DFT results

PbSe (I4/mmm); HSE06 hybrid DFT; calculated bandgap energy 0.96 eV; vs measured: PbSe (Fm-3m): band gap 0.28 eV (300 K)
HfZrO4 (Pc); HSE06@PBE; calculated bandgap energy 5.73 eV
ordered AlAs0.8Sb0.2 (R3m), ε_[0001] = +0.8%, uniaxial; DFT (PBE); calculated bandgap energy 0.62 eV
B5P3Sb2 (R3m); DFT-LDA; calculated bandgap energy 0.28 eV
Si (R-3m), under 10 GPa; DFT (PBE); calculated bandgap energy 0.00 eV; vs measured: Si (diamond-type) at ambient pressure: band gap 1.1 eV (indirect)
CuGaW2O8 (P2), -3.6% uniaxial strain along [001]; PBE0; calculated bandgap energy 2.27 eV
alpha-Si3N4 (P31c); PBE+D3; calculated bandgap energy 4.72 eV; vs measured: optical gap 5.6 eV (powder, diffuse reflectance edge)
RbCuAlN2 (P-4m2), (001)-plane biaxial strain: +0.5%; PW91; calculated bandgap energy 0.00 eV
3C-SiC (F-43m), (001)-plane biaxial strain: +0.5%; GW (G₀W₀@PBE); calculated bandgap energy 2.13 eV; vs measured: unstrained SiC (3C, F-43m): band gap 2.2 eV (298 K)
CuGaCl2Br2 (Cm); PBEsol0; calculated bandgap energy 2.75 eV
SrAl2ZrO6 (P4/mmm); HSE06 hybrid DFT; calculated bandgap energy 3.10 eV
LiBiO3 (R-3c), at the lattice parameters of LiNbO3; HSE06@PBE; calculated bandgap energy 2.72 eV; vs measured: unstrained LiBiO3 (Pccn): optical gap 1.7 eV (diffuse reflectance)